First-principles data

TaNbRu3 (Cmmm, #65) by r²SCAN => average volume per atom 16 Å3/atom
Si2CN4 (Aea2, #41), -1% uniaxial deformation along [010] by r²SCAN => harmonic mean of the directional hole effective masses 1.885 m_0, strain energy 1.588 meV per atom, σ_uniaxial (tensile > 0) -3.677 GPa
CSe2 (Cmce), at 0.5 GPa by r2SCAN+D3(BJ) => unit-cell parameter a 6.439 Å, lattice parameter b 5.716 Å, unit-cell edge length c 8.880 Å, theoretical density 3.454 g/cc, mean nearest-neighbor separation 1.692 Å, mean radius of the first coordination shell around the selenium site 1.692 Å
SrBi2O6 (P-31m, #162), +2% uniaxial deformation along [11-20] by r²SCAN => onset of the high-absorption region (α ≥ 10/μm) 2.758 eV, optical reflectivity at a wavelength of 589 nm 16.49 %, n at 589 nm 2.363, optical constant k at λ = 589 nm 0.098, n at 193 nm 2.159, optical constant k at λ = 193 nm 0.644
V3NiCo4Si4 (Pm, #6) by r²SCAN (remark: doubtful) => heat of formation -0.5 eV/atom
Sr2Ga2Bi (Cmmm, #65), (001) biaxial strain, ε_∥ = +3%, ε_⊥ = 0 by PBEsol => calculated band gap 0.0 eV
PtPd3Ga4 (R3) by vdW-DF3-opt2 => average volume per atom 15 Å3/atom
Ta2W3Co4 (P-3m1, #164), with the lattice vectors of Ta2W3Mo4 by HISS => calculated band gap 0.0 eV
Na3AlF6 (I4/mmm, #139) by TASK (remark: doubtful) => harmonic mean of the directional hole effective masses 6.004 m_0
Y3SiN (Pm-3m) by HSE06 (remark: doubtful: it includes the strain energy of another functional's geometry) => heat of formation -1.0 eV/atom
ScZr2Au3Al3 (Amm2), +2% biaxial strain in the (001) plane, other dimensions held by HSE06 => density of states N(E) averaged over approximately E_F ± 0.2 eV 0.333 states/eV per atom, strain energy 13.44 meV per atom, average in-plane stress (tensile positive) 5.534 GPa
TiP-type HfAs (P63/mmc, #194), +1% (0001) biaxial strain by r²SCAN => perpendicular strain ε_⊥ along the (0001) normal -0.935 %
Au2CdSiSe3Te (Cm) by LMBJ => harmonic mean of the directional hole effective masses 0.603 m_0
NbRh5 (Cmmm, #65) by r²SCAN => density of states N(E) averaged over approximately E_F ± 0.2 eV 0.759 states/eV per atom
seifertite (SiO2) by PBEsol => average volume per atom 8 Å3/atom; vs experiment: SiO2 (P3121): volume = 12.58 Å³/atom (diffraction)
C15b MgLuNi4 by PBEsol => theoretical density 8.976 g/cc, mean nearest-neighbor separation 2.550 Å, unit-cell parameter a 6.848 Å, mean bond length between the Lu site and its 16 nearest neighbours 2.872 Å